Calculated properties

- Al3InP3As in Amm2, at 2 GPa: DFT (PBEsol) (remark: without LO-TO splitting) highest Γ-point phonon frequency 428 cm^-1
- ordered W0.5Mo0.5Pt in Pmmm: HISS (remark: without LO-TO splitting) highest Γ-point phonon frequency 224 cm^-1
- CuNi5 in P4/mmm: DFT (r2SCAN) (remark: without LO-TO splitting) highest Γ-point phonon frequency 297 cm^-1
- ThHfBr8 in I-4m2: PET-MAD-S 1.6 (machine-learned potential) (remark: without LO-TO splitting) highest Γ-point phonon frequency 219 cm^-1
- VRu in P4/mmm: HISS+SOC (remark: without LO-TO splitting) highest Γ-point phonon frequency 118 cm^-1
- Nb4Mo3Pt in Pmmm: DFT (r2SCAN) (remark: without LO-TO splitting) highest Γ-point phonon frequency 255 cm^-1
- MgAs2O6 in P-31m: PET-OMAD-S (machine-learned potential) (remark: without LO-TO splitting) highest Γ-point phonon frequency 721 cm^-1
- Y2PtAg in Amm2: DFT (r2SCAN) (remark: without LO-TO splitting) highest Γ-point phonon frequency 178 cm^-1
- VLiBeO4 in I-4: SevenNet-l3i5 (machine-learned potential) (remark: without LO-TO splitting) highest Γ-point phonon frequency 823 cm^-1
- ZnCu2I4 in P-42m: DFT-LDA (remark: without LO-TO splitting) highest Γ-point phonon frequency 186 cm^-1
- Cd4SSe2Te in R3m, under biaxial strain of +2% in the (10-10) plane: MACE-MPA-0 (machine-learned potential) (remark: without LO-TO splitting) highest Γ-point phonon frequency 239 cm^-1
- Sn3NbS7Se in P3m1: r2SCAN+rVV10 (remark: without LO-TO splitting) highest Γ-point phonon frequency 370 cm^-1
- NbAlMg2O6 in R3: DFT (PBEsol) (remark: without LO-TO splitting) highest Γ-point phonon frequency 786 cm^-1
- Nb2Mo2CN2 in Imm2: DFT (PBEsol) (remark: without LO-TO splitting) highest Γ-point phonon frequency 675 cm^-1
- AuSr2P in R3m: WC (remark: without LO-TO splitting) highest Γ-point phonon frequency 229 cm^-1
- Cu4AgAl in F-43m: hybrid DFT (HSE06) (remark: without LO-TO splitting) highest Γ-point phonon frequency 329 cm^-1
- Ir3In2Al in P4/mmm: hybrid DFT (HSE06) (remark: without LO-TO splitting) highest Γ-point phonon frequency 365 cm^-1
- Sn2Ca4SeS7 in Pm: MACE-MPA-0 (machine-learned potential) (remark: without LO-TO splitting) highest Γ-point phonon frequency 301 cm^-1
- BAl2As2Sb in Pm: DFT (PBEsol) (remark: without LO-TO splitting) highest Γ-point phonon frequency 591 cm^-1
- ferroelectric lithium niobate in R3c: DFT (r2SCAN) (remark: without LO-TO splitting) highest Γ-point phonon frequency 889 cm^-1; vs experiment: LiNbO3 (R-3): highest zone-centre phonon = 738 cm⁻¹ (powder, Raman scattering)
- MgRb2SiSe4 in I-42m: DFT (PBEsol) (remark: without LO-TO splitting) highest Γ-point phonon frequency 409 cm^-1
- Ru2CuAl3 in Cmmm: HSE12s (remark: without LO-TO splitting) highest Γ-point phonon frequency 393 cm^-1
- K3Ta2BiO9 in P-3m1, +2.25% biaxial strain in the (0001) plane: MACE-MPA-0 (machine-learned potential) (remark: without LO-TO splitting) highest Γ-point phonon frequency 770 cm^-1
- ordered Si2.5Ge1.5C in R3m, at 2 GPa: DFT (PBEsol) (remark: without LO-TO splitting) highest Γ-point phonon frequency 724 cm^-1
- Zr3SeTe5 in P3m1, under biaxial strain of -0.8% in the (0001) plane: rVV10 (remark: without LO-TO splitting) highest Γ-point phonon frequency 220 cm^-1
- Li2RbCsBrCl3 in Cm: hybrid DFT (HSE06) (remark: without LO-TO splitting) highest Γ-point phonon frequency 351 cm^-1
- PtYP in P-6m2: PET-OMAD-S (machine-learned potential) (remark: without LO-TO splitting) highest Γ-point phonon frequency 333 cm^-1
- Sr4Ta2O9 in P63/m, on the lattice of Ca4Ta2O9: DFT (PBEsol) (remark: without LO-TO splitting) highest Γ-point phonon frequency 887 cm^-1
- ordered BeS0.2Te0.8 in R3m, under biaxial strain of +1% in the (10-10) plane: hybrid DFT (HSE06) (remark: without LO-TO splitting) highest Γ-point phonon frequency 586 cm^-1
- SnCdPbS3 in P3m1, under biaxial strain of -1.5% in the (0001) plane: HISS (remark: without LO-TO splitting) highest Γ-point phonon frequency 267 cm^-1
- Mo4NbW in P-3m1: hybrid DFT (HSE06) (remark: without LO-TO splitting) highest Γ-point phonon frequency 258 cm^-1
- CdMg3S4 in Pmm2: DFT (PBEsol) (remark: without LO-TO splitting) highest Γ-point phonon frequency 354 cm^-1